Compound; Symmetry; System; Method; Remark; Result; lab value
ScPtNiGa; P63mc; (10-10) surface, 3.6 Å film; HISS+SOC; -; computed band gap 0.0 eV; -
Ca2InZn3; Cm; (010) surface, thickness t = 9.1 Å; optPBE-vdW; doubtful: it includes the strain energy of another functional's geometry; surface energy 0.9 J/m²; -
Ba4Mg5La; P4/mmm; -; SOGGA; -; computed band gap 0.0 eV; -
AgGa9Y2; P4/mmm; neutral Ga monovacancy (site 2 of 4), 24-site supercell, all Δμ = 0 relative to the elemental phases; r2SCAN; doubtful; formation energy 0.9 eV; -
Fe5Al2; R-3m; (10-11) surface, 10.2 Å film; r2SCAN; -; "density of states within about 0.2 eV of the Fermi level 0.621 states/eV per atom; spin polarisation near the Fermi level -44.89 %; largest spin moment on one atom 2.985 μB"; -
TiMo; Pmmn; (100) surface, 8.9 Å film; r2SCAN; -; work function 4.5 eV; -
ordered LaZnSi0.75Ge0.25; Imm2; -; r2SCAN; -; "density 5.944 g/cm³; mean distance to the nearest neighbour 2.709 Å; lattice constant a 4.215 Å; lattice constant b 17.68 Å; lattice constant c 7.303 Å; mean distance from Si to its 3 nearest neighbours 2.426 Å"; -
potassium lutetium double tungstate; C2/c; Hf dopant on a Lu site, 1 out of 4; HSE06; -; "computed widest gap near the Fermi level 4.336 eV; computed gap between filled and empty levels 0.000 eV"; -
Ag4Cu; P4/nmm; (101) surface, thickness t = 11.3 Å; r2SCAN; -; "mean distance to the nearest neighbour 2.695 Å; distance between the film's outermost nuclei 10.60 Å; shortest distance between two atoms 2.432 Å"; -
elemental ruthenium; -; -; r2SCAN+rVV10; -; density of states within about 0.4 eV of the Fermi level 0.765 states/eV per atom; -
AsGa6N2P3; P3m1; neutral P monovacancy (site 1 of 3), 36-site supercell, all Δμ = 0 relative to the elemental phases; r2SCAN+D3(BJ)-ATM; -; formation energy 3.2 eV; -
NbRu6Ti5; Immm; (001) surface, thickness t = 6.5 Å; r2SCAN+SOC; doubtful: it includes the strain energy of another functional's geometry; surface energy 2.7 J/m²; -
Ga4Mn; R-3m; Ta dopant on a Mn site, 1 out of 6; vdW-DF-C09; doubtful: it includes the strain energy of another functional's geometry; substitution energy 0.7 eV; -
bismuth selenide iodide; P21/m; isolated sheet, 1-layer slab; HSE12; -; computed band gap 2.4 eV; bulk BiSeI (Pnma): band gap 1.3 eV (experimental value quoted from Springer Materials)
SrCaPtAu; F-43m; (110) surface, 5.1 Å film; TM; doubtful: it includes the strain energy of another functional's geometry; surface energy 0.7 J/m²; -
AgMg4Pd2Rh; R-3m; neutral Ag monovacancy, 32-site supercell, all Δμ = 0 relative to the elemental phases; TM; -; formation energy 0.7 eV; -
Cl2HfTe2; C2/m; -; HSE06; doubtful: it includes the strain energy of another functional's geometry; formation energy -1.2 eV per atom; -
S4SnZr; Pmc21; isolated sheet, N = 2 layers; HSE06+D3; -; "mean distance to the nearest neighbour 2.545 Å; height between the outermost atoms 9.055 Å; mean spacing of the layers 6.146 Å"; -
kyanite (Al2SiO5); P-1; -; r2SCAN; -; "computed widest gap near the Fermi level 6.626 eV; computed gap between filled and empty levels 6.626 eV"; band gap 9.4 eV (kyanite, 300 K, normal-incidence specular reflectance)
Bi2CaCdNPSr4; P4mm; -; PBEsol; -; "shear modulus (Hill average) 26.45 GPa; Young's modulus (Hill average) 65.53 GPa; highest zone-centre vibration of the computed cell 562.5 cm⁻¹; Poisson's ratio (Hill average) 0.239; longitudinal speed of sound in a polycrystal 3.765 km/s; transverse speed of sound in a polycrystal 2.206 km/s"; -
TiBr2; Cm; -; r2SCAN+D3(BJ); -; volume 23 Å³ per atom; -
Sb2SeTe2; P21/m; isolated sheet, N = 3 layers; rVV10; -; electron affinity 4.8 eV; -
O4Sr5; I4/m; (101) surface, thickness t = 8.8 Å; HISS+SOC; doubtful: it includes the strain energy of another functional's geometry; surface energy 0.6 J/m²; -
ordered MoSe1.5Te0.5; -; S dopant on a Se site (site 2 of 3) in a sheet, 1 out of 18; HSE06; -; "computed widest gap near the Fermi level 1.819 eV; computed gap between filled and empty levels 1.819 eV"; -